Ni2HfCa (P4/mmm) by DFT (r2SCAN) -> V/N 18 Å³/atom
ReTi2V9 (Cmmm), biaxial ε_∥ = +3%, (010) plane by hybrid DFT (HSE06) -> V/N 14 Å³/atom
MgCN2 (R-3m) by DFT (LDA) -> V/N 11 Å³/atom
ZnMgBa6Se8 (R32) by MACE-MPA-0 (machine-learned potential) -> V/N 34 Å³/atom
Hf4InGaC2 (P-6m2) by DFT (PBEsol) -> V/N 17 Å³/atom
Sc4As3Te (Cmmm) by hybrid DFT (HSE06) -> V/N 22 Å³/atom
Zr3N4 (C2/m) by DFT (r2SCAN) (remark: doubtful: two programs disagree under PBEsol) -> V/N 14 Å³/atom; vs observed: Zr3N4 (I-43d): volume = 10.94 Å³/atom (diffraction)
Ti2CO (R3m) by HSE12 -> V/N 10 Å³/atom
RuTiC (Pmn21) by r2SCAN+SOC -> V/N 12 Å³/atom
CdHg3ZnSe5 (Imm2), at 2 GPa by Stillinger-Weber (force field) -> V/N 26 Å³/atom
RuFe5 (C2/m) by DFT (r2SCAN) -> V/N 12 Å³/atom
VHf2S2Se4 (C2) by rVV10 -> V/N 23 Å³/atom
PtSnTiS6 (R3), at 6 GPa by r2SCAN+D3(BJ)+SOC -> V/N 18 Å³/atom
Al3PAs2 (P3m1) by DFT (PBEsol) -> V/N 22 Å³/atom
IBr (P21/c), at 4 GPa by DFT (LDA) -> V/N 28 Å³/atom
ZnTe (F-43m), +1.5% axial strain in the [111] direction by DFT (PBEsol) -> V/N 28 Å³/atom; vs observed: unstrained ZnTe (F-43m): volume = 28.22 Å³/atom (diffraction)
SnScMg2 (P4/mmm) by hybrid DFT (HSE06) -> V/N 22 Å³/atom
Zn4MgSe4Te (Imm2) by mBEEF -> V/N 25 Å³/atom
CoLaO3 (R-3c) by DFT (PBEsol) -> V/N 11 Å³/atom; vs observed: CoLaO3 (Pm-3m): volume = 11.15 Å³/atom (diffraction)
Ti4Mg2CN (P-3m1) by DFT (r2SCAN) -> V/N 15 Å³/atom
ZnTa4C2S (P-6m2) by DFT (r2SCAN) -> V/N 14 Å³/atom
AlAuZr (P63/mmc) by HSEsol -> V/N 18 Å³/atom
Rh3Cu2LiS6 (R-3) by DFT (PBEsol) -> V/N 15 Å³/atom
SrLi2GeSe2S2 (Fmm2) by r2SCAN+SOC -> V/N 23 Å³/atom